First-principles data

cuprostibite (Cu$_{2}$Sb) by rSCAN → mean atomic volume 16 Å^3/atom; vs measured: volume 16.28 Å³/atom (diffraction)
Ge1 Ni1 Pt1 (I$\bar{4}$m2, tetragonal) by PET-OMat-S (machine-learned potential) → mean atomic volume 15 Å^3/atom
H2 Si1 Te1 (P4/mmm, tetragonal) by PET-OMAD-S (machine-learned potential) → mean atomic volume 15 Å^3/atom
ordered HfSn$_{0.5}$Ge$_{0.5}$O$_{4}$ (Immm, orthorhombic) by MACE-MPA-0 (machine-learned potential) → mean atomic volume 12 Å^3/atom
ordered Hf$_{0.2}$Zr$_{0.4}$Ti$_{0.4}$N (R3m, rhombohedral), (0001) biaxial strain, ε = -1.5% by MACE-MPA-0 (machine-learned potential) → mean atomic volume 11 Å^3/atom
Bi3 Br2 Ca6 Cl1 (P31m, trigonal) by DFT (r2SCAN) → mean atomic volume 37 Å^3/atom
Ge3 N4 (P6$_{3}$/m, hexagonal), P = 20 GPa by DFT-PBEsol → mean atomic volume 11 Å^3/atom
C4 Nb1 Zr3 (R$\bar{3}$m, rhombohedral), (0001) biaxial strain, ε = -2% by SevenNet-0 (machine-learned potential) → mean atomic volume 12 Å^3/atom
Mg2CdZn3O6 (P3m1), +1.2% biaxial strain in the (11-20) plane by DFT-PBEsol → mean atomic volume 10 Å^3/atom
O9 Pb3 Sn1 Zr2 (Cmmm, orthorhombic), P = 12 GPa by DFT (r2SCAN) → mean atomic volume 13 Å^3/atom
β-WP$_{2}$, (001) biaxial strain, ε = -2.4% by PET-MAD-S 1.6 (machine-learned potential) → mean atomic volume 14 Å^3/atom; vs measured: unstrained WP2 (Cmc21): volume 14.64 Å³/atom (diffraction)
B1 BaSe, P = 1 GPa by DFT-PBEsol → mean atomic volume 34 Å^3/atom; vs measured: BaSe (Fm-3m) at ambient pressure: volume 35.94 Å³/atom (diffraction)
In3Ga2As5 (Cm), -2% biaxial strain in the (100) plane by DFT-PBE → mean atomic volume 26 Å^3/atom
B27 TiSi, uniaxially strained by -2.4% along [100] by PET-OMat-S (machine-learned potential) → mean atomic volume 15 Å^3/atom
In2AlSb3 (I-4m2) by DFT-PBEsol → mean atomic volume 33 Å^3/atom
cubic perovskite SrTiO$_{3}$ by DFT (LDA) → mean atomic volume 12 Å^3/atom; vs measured: volume 11.91 Å³/atom (diffraction)